Task: estimate the r2SCAN result for monoclinic Hf3O8Sn (#3).
Answer: ε(0) 19
Measurements on Hf3O8Sn (alloy, Pbcn) find a static permittivity of 13 (dielectric measurement).

Q: What does r2SCAN, with HSE06's ε∞ give for perovskite GdO3Sc?
A: The ε(0) is 26.
As measured, it has a static permittivity of 23.8 (capacitance at room temperature).

Task: estimate the HSE06 result for orthorhombic ClO3SeTb (#62).
Answer: ε(0) 8

Task: estimate the HSE06 result for Hf7TiO16 (P-1).
Answer: ε(0) 20

Q: What does HSE06 give for orthorhombic O3SnZr (#55)?
A: The ε(0) is 46.

Task: estimate the r2SCAN result for Rb2Ti4O9 (C2/m).
Answer: ε(0) 19

Q: What does r2SCAN, with HSE06's ε∞ give for M-GdO4Ta?
A: The ε(0) is 19.

Q: What does r2SCAN give for spinel Ga2O4Zn?
A: The ε(0) is 10.
As measured, Ga2O4Zn (Fd-3m) has a static permittivity of 9.8 (spinel, at 9 GHz, depends on ceramic density).

Task: estimate the r2SCAN result for sillenite Bi12GeO20.
Answer: ε(0) 38
In the lab, it shows a static permittivity of 38.7.

Task: estimate the r2SCAN, with HSE06's ε∞ result for Gd2Si2O7 (P-1).
Answer: ε(0) 13

Q: What does r2SCAN give for monoclinic Al4Ba6O15Sc2 (#9)?
A: The ε(0) is 21.